CsV2P2 (space group I4/mmm)
functional: PET-OMat-S (machine-learned potential)
bulk modulus: 37 GPa

tetragonal ordered Hf$_{0.4}$Zr$_{0.6}$O$_2$ (space group I4/mmm, tetragonal)
functional: MACE-MPA-0 (machine-learned potential)
bulk modulus: 237 GPa

hexagonal Ti$_4$AlC$_2$Bi (space group P$\bar{6}$m2, hexagonal)
functional: PET-MAD-S 1.6 (machine-learned potential)
bulk modulus: 126 GPa

HfNbN2 (space group P-6m2)
functional: PBEsol
bulk modulus: 306 GPa

Ca2Mg4PBi3 (space group Cm)
functional: PET-MAD-S 1.6+D3(BJ) (machine-learned potential)
bulk modulus: 40 GPa

trigonal PtSe$_2$ (space group P$\bar{3}$m1, trigonal), in the unit cell of PtS$_2$
functional: PBE+D3(BJ)
bulk modulus: 146 GPa

Pd
functional: CHGNet 0.3.0 (machine-learned potential)
bulk modulus: 161 GPa
experiment: bulk modulus 182 GPa (293 K)

cubic Cs$_4$SeS$_4$ (space group P$\bar{4}$3m, cubic)
functional: PBEsol
bulk modulus: 14 GPa

half-Heusler ScNiSb (space group F$\bar{4}$3m, cubic)
functional: LDA
bulk modulus: 124 GPa

trigonal Ta$_6$CN$_2$ (space group P312, trigonal)
functional: PBE
bulk modulus: 280 GPa

trigonal FeCoSi (space group P$\bar{3}$m1, trigonal)
functional: PET-OMat-S (machine-learned potential)
bulk modulus: 196 GPa

SnGeHfSiO8 (space group Imm2)
functional: PBEsol
bulk modulus: 231 GPa

trigonal MgPb$_2$SSe$_2$ (space group P$\bar{3}$m1, trigonal)
functional: PET-OMat-S (machine-learned potential)
bulk modulus: 51 GPa

hexagonal WO3 (space group P6/mmm)
functional: revPBE
bulk modulus: 171 GPa
experiment: WO3 (P21/c): bulk modulus 27 GPa

tetragonal ordered Hg$_{0.75}$Zn$_{0.25}$Te (space group P$\bar{4}$m2, tetragonal)
functional: LDA
bulk modulus: 49 GPa

spinel CdAl$_2$Se$_4$
functional: PBE
bulk modulus: 63 GPa
experiment: CdAl2Se4 (I-4): bulk modulus 52.1 GPa (at room temperature, by high-pressure x-ray diffraction)

Co (space group Fm-3m)
functional: optB86b-vdW
bulk modulus: 227 GPa
experiment: bulk modulus 182 GPa (300 K)

rhombohedral CdMg$_4$SeTe$_4$ (space group R$\bar{3}$m, rhombohedral)
functional: MACE-MPA-0 (machine-learned potential)
bulk modulus: 44 GPa

MnP-type PtSi
functional: PET-OMat-S (machine-learned potential)
bulk modulus: 177 GPa

Rh3Ge (space group Pm-3m)
functional: LDA
bulk modulus: 270 GPa

NiAgCu2 (space group P-3m1)
functional: EAM (force field)
bulk modulus: 116 GPa

hexagonal HfZr$_5$N$_6$ (space group P$\bar{6}$m2, hexagonal)
functional: PET-OMat-S (machine-learned potential)
bulk modulus: 233 GPa

orthorhombic Co$_2$PtPd$_2$Ni$_3$ (space group Pmm2, orthorhombic)
functional: PET-OMat-S (machine-learned potential)
bulk modulus: 172 GPa

Pt
functional: PBE
bulk modulus: 256 GPa
experiment: bulk modulus 278 GPa